DFT results

At the MACE-MPA-0+D3(BJ) (machine-learned potential) level, C3H20Cl2N2O5Pt [P-1] (at 1 GPa) (remark: without LO-TO splitting) shows a highest zone-center phonon frequency of 3679 cm⁻¹.
According to r2SCAN+D3(BJ), urea (CH$_4$N$_2$O) [P$\bar{4}$2$_1$m] (remark: without LO-TO splitting) has a highest zone-center phonon frequency of 3601 cm⁻¹. In the lab, CH4N2O (P-421m) shows a highest zone-centre phonon of 3453 cm⁻¹ (film, FTIR transmission).